DFT results

DFT-PBE run on CoInO3 in R3c, without spin polarization finished: formation energy = -1.17 eV/atom
HSE06+D3 run on bismuth oxysulphide in I4/mmm finished: calculated bandgap energy = 1.52 eV
a Pourbaix diagram (r²SCAN+U, with tabulated energies of ions and oxides) run on HgCo3O6 in C2/m finished: peak proportion of atoms other than oxygen and hydrogen passing into solution or the gas phase in the 0.6 to 1.5 V window at pH 14 = 75 %, V(O-containing solid products)/V(parent) at maximum ΔG_pbx over 0.6 to 1.5 V, pH 14 = 0.0, maximum Pourbaix decomposition energy at pH 14 from 0.6 to 1.5 V = 0.27 eV/atom
DFT-PBEsol run on SmInSn2 in P4/mmm finished: PBEsol energy gap between non-f states at the valency found in the Hubbard-I limit = 0.0 eV
r²SCAN+rVV10 run on Th2AsI2 in R-3m finished: volume = 33.9 Å^3/atom
vdW-DF3-opt2 run on potassium lanthanum tetrafluoride in R-3m finished: formation energy = -3.85 eV/atom
DFT (r2SCAN) run on HfIr2 in P63/mmc finished: volume = 16.5 Å^3/atom
DFT (r2SCAN) run on ScPd2Si2(114) slab in I4/mmm finished: surface energy per unit area = 1.52 J/m²
DFT (r2SCAN) run on U2TaWN6 in C2/m finished: formation energy = -1.28 eV/atom
r²SCAN+D4 run on trifluorophosphine sulfide in P2_1/c finished: magnitude of the lattice energy = 34.9 kJ/mol
DFT (r2SCAN) run on LiTbAl6 in Fm-3m (remark: 4f moments left out) finished: magnetic moment per atom = 0.00 μ_B/atom
DFT (r2SCAN) run on CsGdS2 in R-3m finished: crystal density = 4.92 g/cc, decomposition energy ΔE_d (compound minus competing phases) = -174 meV per atom, cohesive energy of the solid = 4.76 eV/atom